{"formula": "BaCaIrAgN", "sg": "Imma, No. 74", "case": "under biaxial strain of +0.5% in the (001) plane", "xc": "r²SCAN", "calculated energy band gap [eV]": 0.00}
{"formula": "InGa6As5Sb2", "sg": "Imm2, No. 44", "case": "under an applied pressure of 4.5 GPa", "xc": "PBEsol", "remark": "doubtful: the gap is so narrow that the bands may be crossed or inverted", "calculated energy band gap [eV]": 0.10}
{"formula": "Au4Ag3", "sg": "I4/mmm", "xc": "vdW-DF3-opt2", "calculated energy band gap [eV]": 0.00}
{"formula": "Cd2Sn2As2BiSb", "sg": "C2, No. 5", "xc": "HSE06", "remark": "doubtful: the gap is so narrow that the bands may be crossed or inverted", "calculated energy band gap [eV]": 0.09}
{"formula": "TiWSi2", "sg": "Pmn21", "xc": "LDA", "calculated energy band gap [eV]": 0.00}
{"formula": "Ba3MgN", "sg": "Pm-3m", "xc": "r²SCAN", "calculated energy band gap [eV]": 0.00}
{"formula": "MgBe2As2", "sg": "P-3m1, No. 164", "xc": "B1WC", "calculated energy band gap [eV]": 1.18}
{"formula": "BaMgBiF", "sg": "P4/nmm, No. 129", "case": "under biaxial strain of +2% in the (001) plane", "xc": "HSE06", "calculated energy band gap [eV]": 1.52, "lab value": "unstrained BaMgBiF (LaOAgS-type (1111) tetragonal, P4/nmm): band gap 0.9 eV (powder, diffuse reflectance)"}
{"formula": "Ge2S3Se", "sg": "Pm, No. 6", "case": "+2% equibiaxial strain in (100), other strain components zero", "xc": "B1WC", "calculated energy band gap [eV]": 1.08}
{"formula": "Ca2Mg3Pd", "sg": "R-3m, No. 166", "xc": "r2SCAN+SOC", "calculated energy band gap [eV]": 0.00}
{"formula": "In4GaP4Sb", "sg": "Imm2", "case": "at 4.5 GPa", "xc": "HSE06", "calculated energy band gap [eV]": 1.09}
{"formula": "MgGe5", "sg": "P-62m, No. 189", "xc": "WC", "calculated energy band gap [eV]": 0.00}
{"formula": "NaHS", "sg": "Cmcm, No. 63", "xc": "PBEsol", "calculated energy band gap [eV]": 2.93}
{"formula": "wurtzite BN", "case": "shear strain of +3.38% between the [1-100] and [11-20] directions", "xc": "non-SCC DFTB (tight binding)", "calculated energy band gap [eV]": 8.40, "lab value": "unstrained BN (hexagonal, P63/mmc): band gap 5.97 eV (bulk)"}
{"formula": "Si3C", "sg": "Imm2, No. 44", "xc": "PBEsol", "calculated energy band gap [eV]": 0.00}
{"formula": "Lu2Mg", "sg": "P6_3/mmc, No. 194", "case": "cell parameters taken from Lu2In", "xc": "HSE06", "calculated energy band gap [eV]": 0.00}